Calculated properties

crystal; symmetry; system; theory; remark; result; expt.
Cr5B3; I4/mcm, no. 140; -; PET-MAD-S 1.6 (machine-learned potential); -; volume per atom 9.0 Å³/atom; volume = 9.18 Å³/atom (diffraction)
LaMoN3; P21/m; -2% biaxial strain in the (001) plane; HSE06; -; maximum distance from La to its first-shell neighbors 2.514 Å; -
V5W2Cr; I4/mmm, no. 139; -; SevenNet-0 (machine-learned potential); -; volume per atom 13.7 Å³/atom; -
TiSnPt10P2; I4/mmm; -; GGA-PBEsol; -; formation enthalpy -0.55 eV per atom; -
GaSiO3; P-31m, no. 162; under +2.25% shear between [1-100] and [0001]; r²SCAN; -; calculated energy band gap 4.51 eV; -
orthorhombic KAlO2; -; biaxial ε_∥ = +1.6%, (001) plane; GGA-PBEsol; -; static relative permittivity 8.8; -
FeCo7; Fm-3m, no. 225; -; PBEsol+DMFT; -; "largest persistent d-electron local moment in the paramagnet 1.933 μ_B; maximum equal-time d-shell moment 2.431 μ_B"; -
K2TlPO4; Imm2, no. 44; -; HSE06; -; maximum distance from O to its first-shell neighbors 1.552 Å; -
K2ScTlCl6; R3, no. 146; ordered, space group R3, 20% unlike pairs; r²SCAN; -; volume per atom 31.1 Å³/atom; -
Hf6CrOsRu4; Immm, no. 71; -; PET-OMat-S (machine-learned potential); -; "arithmetic mean of the Voigt and Reuss shear moduli 90.18 GPa; polycrystalline Young's modulus (Hill) 231.8 GPa; Poisson's ratio ν_H in the Hill approximation 0.285; longitudinal acoustic velocity (polycrystalline average) 4.641 km/s; shear sound speed (polycrystalline) 2.545 km/s; θ_D from the mean sound velocity 328.1 K"; -
MoPtGe; Pnma, no. 62; -; r²SCAN+SOC; -; volume per atom 15.2 Å³/atom; -
orthorhombic perovskite KNbO3; -; under +3% shear between [001] and [100]; WC; doubtful; reciprocal of the direction-averaged inverse hole effective mass 1.606 m_e; -